Computed values

compound  space group  functional  result  expt.
scheelite-type SrMoO4  I41/a  r2SCAN+D4  lattice constant a 5.394 Å; lattice constant c 11.933 Å  a = 5.391, c = 12.012 Å (tetragonal scheelite, 300 K, powder XRD)
monoclinic AlCl3  C2/m  r2SCAN+D3  lattice constant a 5.927 Å; lattice constant b 10.259 Å; lattice constant c 6.146 Å; cell angle β 108.28 degrees  a = 5.914, b = 10.234, c = 6.148 Å (diffraction structure refinement, on the paper's own axes)